DFT results

PBEsol run on Pd3Pt5In4 (P-1, no. 2) finished: volume = 16.3 Å³ per atom
HSE06 run on Hg6S2TeSe3 (P1, no. 1) finished: volume = 29.2 Å³ per atom
GFN1-xTB (tight binding) run on In4NAs3 (P3m1), at 3 GPa finished: volume = 23.5 Å³ per atom
PBEsol+D3(BJ) run on Au2BrI (P42cm, no. 101) finished: volume = 26.9 Å³ per atom
HSE06 run on Sr2Pt3Ge (R-3m, no. 166) finished: volume = 20.0 Å³ per atom
PET-OMAD-S (machine-learned potential) run on SrPtGa3 (I4mm) finished: volume = 20.1 Å³ per atom
MACE-MPA-0 (machine-learned potential) run on Sr6As3I2Cl (C2/m, no. 12) finished: volume = 35.1 Å³ per atom
HSE06 run on AgAuSn8 (C222, no. 21) finished: volume = 25.5 Å³ per atom
PBEsol run on IrPtAg2Cu6 (Pm, no. 6) finished: volume = 13.2 Å³ per atom
LDA run on double perovskite Cs2NaScBr6 (Fm-3m) finished: volume = 30.7 Å³ per atom
PET-OMat-S (machine-learned potential) run on InGa2AlSb4 (Amm2, no. 38) finished: volume = 31.7 Å³ per atom
PBEsol run on Sc2InGaN4 (C2/m, no. 12) finished: volume = 11.1 Å³ per atom
PBEsol run on Mg2PdH4 (I4/mmm) finished: volume = 8.9 Å³ per atom
vdW-DF-C09 run on Na2Al2Po3Te (Fmm2, no. 42) finished: volume = 30.0 Å³ per atom
vdW-DF3-opt2 run on CaVPt2Sn (I-4m2, no. 119) finished: volume = 19.9 Å³ per atom
r2SCAN run on LiInTe2 (P-3m1, no. 164), -1.5% uniaxial strain along [11-20] finished: volume = 27.2 Å³ per atom
PBEsol run on WHfTaC3 (Imm2) finished: volume = 11.0 Å³ per atom
SevenNet-l3i5 (machine-learned potential) run on Na2HPS4 (Cm, no. 8) (remark: doubtful: it relaxed to a cell whose proportions differ from the given one's by over 8%) finished: volume = 24.0 Å³ per atom
PBEsol run on LuCoC2 (Amm2, no. 38) finished: volume = 11.0 Å³ per atom
r2SCAN run on Pb5S2Se3 (I4/mmm, no. 139), +3% biaxial strain in the (001) plane finished: volume = 29.9 Å³ per atom
r2SCAN run on Mg4TaNbN6 (Cm) finished: volume = 13.2 Å³ per atom
r2SCAN run on Ti2TaAl (Fm-3m) finished: volume = 16.7 Å³ per atom
PET-OMat-S (machine-learned potential) run on CsRbPdH2 (R3m, no. 160) finished: volume = 31.8 Å³ per atom
PET-OMat-S+D3(BJ) (machine-learned potential) run on BI3 (P63/m) finished: volume = 37.9 Å³ per atom; vs measured: volume = 38.48 Å³/atom (diffraction)